First-principles data

r2SCAN+SOC run on Rb2SCl6 (Fm-3m, #225) finished: average electron effective mass = 0.57 m_e
HSE06 run on ZnPtH6 (R-3, #148) (remark: without LO-TO splitting) finished: top zone-centre optical mode = 2233 cm⁻¹
r2SCAN run on Zn4InGaO7 (P63/mmc, #194), -3.6% biaxial strain in the (11-20) plane, other dimensions held finished: average in-plane stress (σ_xx + σ_yy)/2 (tensile > 0) = -15.14 GPa
LDA run on MgY2Al7 (P-4m2, #115) finished: formation energy from the elements = -0.25 eV atom⁻¹
MEAM (force field) run on MnNi4 (I4/m) finished: volume per atom = 11.2 Å³ per atom
PET-MAD-S 1.6 (machine-learned potential) run on CsRbHfBr6 (I-4, #82) finished: volume per atom = 35.2 Å³ per atom
LDA run on La4Lu3ScO12 (P-1, #2) finished: theoretical band gap = 3.86 eV
r2SCAN run on Co3PtAl4 (R3, #146) finished: net spin moment = 0.31 μ_B/atom
PBEsol run on W2Ni4Al3Ge3 (I4/mmm, #139) finished: volume per atom = 13.0 Å³ per atom
HSEsol run on ordered Cs1.5Rb0.5LiP (Pm, #6) finished: theoretical smallest direct gap = 1.522 eV
r2SCAN0 run on 4H-GaSe, -2% uniaxial strain along [1-100] finished: theoretical band gap = 2.68 eV [lab value: GaSe (P63mc): band gap = 2.3 eV (film, 3 layers, 77 K, scanning tunnelling spectroscopy)]
r2SCAN+SOC run on HfNb5C3N3 (P3m1, #156) finished: volume per atom = 11.1 Å³ per atom
WC run on MgZn3Te4 (P-43m) finished: theoretical band gap = 1.38 eV [lab value: MgZn3Te4 (alloy, F-43m): band gap = 2.4 eV (UV-vis-NIR transmittance)]
PET-OMat-S+D3(BJ) (machine-learned potential) run on CaMgSbI (R-3m, #166) finished: C44 = 10.18 GPa, Poisson's ratio (Voigt–Reuss–Hill average) = 0.264
LDA run on SrAg5 (F-43m), at 0.5 GPa finished: lowest zone-center optical phonon frequency (negative if imaginary) = 62.02 cm⁻¹
HSE06 run on Mg2Pd2Al (Immm) finished: theoretical band gap = 0.00 eV
SevenNet-l3i5 (machine-learned potential) run on Hf3TaC (Pm-3m, #221) finished: Hill shear modulus = 42.93 GPa, polycrystalline Young's modulus (Hill) = 116.1 GPa, C11 = 231.8 GPa, C12 = 81.04 GPa, C44 = 28.90 GPa, Poisson's ratio (Voigt–Reuss–Hill average) = 0.353
r2SCAN50 run on ordered In0.75Ga0.25P0.75As0.25 (Pm, #6), -1.5% biaxial strain in the (001) plane finished: theoretical smallest direct gap = 3.526 eV
PET-OMat-S (machine-learned potential) run on Sc3RuLiAg (I4/mmm) finished: volume per atom = 19.1 Å³ per atom
LDA run on ScNi2P2 (P-3m1, #164) finished: formation energy from the elements = -1.00 eV atom⁻¹
LDA run on InAl3P4 (Amm2), at 1.5 GPa finished: volume per atom = 20.8 Å³ per atom
PBEsol run on orthorhombic YInO3 finished: volume per atom = 12.8 Å³ per atom [lab value: YInO3 (P63cm): volume = 13.86 Å³/atom (diffraction)]
r2SCAN+D4 run on BaP2O6 (P-31m, #162) finished: ε_s = 9.9
RS-DDH+SOC run on Fr2NaAlF6 (Fm-3m, #225) finished: theoretical band gap = 9.91 eV